DFT results

Q: What does DFT (LDA) give for GeSiN2O [Cc] (+1.5% biaxial strain in the (010) plane)?
A: The orientationally averaged effective hole mass (harmonic average) is 3.515 m_e.

Task: estimate the GLLB-SC result for Pb2ZrTiO6 [P4mm] (-1.2% biaxial strain in the (001) plane).
Answer: orientationally averaged effective hole mass (harmonic average) 0.610 m_e

Q: What does rev-vdW-DF2 give for orthorhombic F2 H1 P1 [P2_12_12_1, no. 19] (+2% biaxial strain parallel to (001), zero out-of-plane strain) (remark: doubtful)?
A: The orientationally averaged effective hole mass (harmonic average) is 1.779 m_e.

Task: estimate the DFT-PBE result for monoclinic ordered Sn0.25Si0.75O2 [C2/m, no. 12].
Answer: orientationally averaged effective hole mass (harmonic average) 1.379 m_e

Task: estimate the MS2 result for Cu2O [Pn-3m] (+2.4% biaxial strain in the (001) plane, other dimensions held).
Answer: orientationally averaged effective hole mass (harmonic average) 0.460 m_e, energy difference ΔE with respect to the unstrained lattice 9.394 meV atom⁻¹ and mean in-plane normal stress in the tension-positive convention 5.446 GPa
Experiment gives unstrained Cu2O (cuprite, Pn-3m) a hole mass of 0.58 m_e.

Task: estimate the DFT-PBEsol result for a two-dimensional (2D) nanosheet of S1 Se1 Sn1.
Answer: orientationally averaged effective hole mass (harmonic average) 0.343 m_e

Q: What does LAK give for hexagonal C2 Ga1 Nb1 [P6_3mc, no. 186] ((11-20) biaxial strain, ε = +3%)?
A: The orientationally averaged effective hole mass (harmonic average) is 0.819 m_e.

Q: What does revTPSS give for YNbO4 [P-4m2] (at 4 GPa) (remark: doubtful)?
A: The orientationally averaged effective hole mass (harmonic average) is 1.338 m_e.

Q: What does DFT-PBE give for TiSiC2 [P63mc] (remark: doubtful)?
A: The orientationally averaged effective hole mass (harmonic average) is 1.618 m_e.

Q: What does DFT-PBEsol give for trigonal Ca1 Mg2 Sb2 [P-3m1, no. 164] (+1.2% uniaxial strain parallel to [1-100])?
A: The orientationally averaged effective hole mass (harmonic average) is 0.203 m_e, the energy difference ΔE with respect to the unstrained lattice is 0.844 meV atom⁻¹ and the tension-positive uniaxial stress is 0.811 GPa.

Task: estimate the DFT-PBEsol result for a two-dimensional (2D) nanosheet of As1 Bi2 Sb1 Se3 Te3 (biaxial strain ε∥ = +2%) (remark: doubtful).
Answer: orientationally averaged effective hole mass (harmonic average) 0.886 m_e

Task: estimate the DFT-PBE result for tetragonal Cs1 In1 O6 Ti2 [P4/mmm, no. 123] (keeping the CsInHf2O6 lattice) (remark: doubtful: the gap is so narrow that the bands may be inverted).
Answer: orientationally averaged effective hole mass (harmonic average) 1.244 m_e

Q: What does DFT-PBE give for trigonal Cu2 Ga1 O4 Sc1 [P-31m, no. 162]?
A: The orientationally averaged effective hole mass (harmonic average) is 2.332 m_e and the total energy with respect to the P-3m1-ordered phase is 6.104 meV atom⁻¹.

Q: What does WC give for Nb2O5 [Cm]?
A: The orientationally averaged effective hole mass (harmonic average) is 2.057 m_e.

Task: estimate the DFT-PBE result for tetragonal Ga1 N3 Sc1 Y1 [I4mm, no. 107].
Answer: orientationally averaged effective hole mass (harmonic average) 0.414 m_e

Task: estimate the DFT (r2SCAN) result for tetragonal Ag1 Li1 S2 Zn1 [I-4m2, no. 119] (remark: doubtful).
Answer: orientationally averaged effective hole mass (harmonic average) 0.529 m_e

Task: estimate the DFT-PBEsol result for cubic Cd1 Ga4 O8 Zn1 [F-43m, no. 216] (remark: doubtful).
Answer: orientationally averaged effective hole mass (harmonic average) 2.056 m_e, Voigt-Reuss-Hill Poisson ratio ν_VRH 0.339 and vL (polycrystal) 6.468 km/s

Q: What does GLLB-SC give for trigonal ordered Sn0.125Si0.875C [P3m1, no. 156]?
A: The orientationally averaged effective hole mass (harmonic average) is 0.668 m_e.

Task: estimate the rev-vdW-DF2 result for trigonal ordered WS0.25Se1.75 [P3m1, no. 156].
Answer: orientationally averaged effective hole mass (harmonic average) 1.066 m_e

Q: What does DFT-PBEsol give for tetragonal ordered In0.5Al0.5Sb [P-4m2, no. 115]?
A: The orientationally averaged effective hole mass (harmonic average) is 0.080 m_e.

Task: estimate the PBE+D3(BJ) result for Bi2Sb2Se3Te3 [R3m] (remark: doubtful: the gap is so narrow that the bands may be inverted).
Answer: orientationally averaged effective hole mass (harmonic average) 0.112 m_e

Task: estimate the mBJ result for monoclinic Al2 Ga2 O8 Sn1 [C2/m, no. 12] (+3% uniaxial strain parallel to [001]) (remark: doubtful).
Answer: orientationally averaged effective hole mass (harmonic average) 3.158 m_e

Task: estimate the mBJ result for rhombohedral B1 Be2 F2 K1 O3 [R32, no. 155] (+1.6% uniaxial strain parallel to [11-20]).
Answer: orientationally averaged effective hole mass (harmonic average) 4.088 m_e

Task: estimate the DFT-PBEsol result for hexagonal H7 Re1 Sr3 [P6_3/mmc, no. 194] (+1.5% uniaxial strain parallel to [0001]).
Answer: orientationally averaged effective hole mass (harmonic average) 2.281 m_e, energy difference ΔE with respect to the unstrained lattice 0.736 meV atom⁻¹ and tension-positive uniaxial stress 1.347 GPa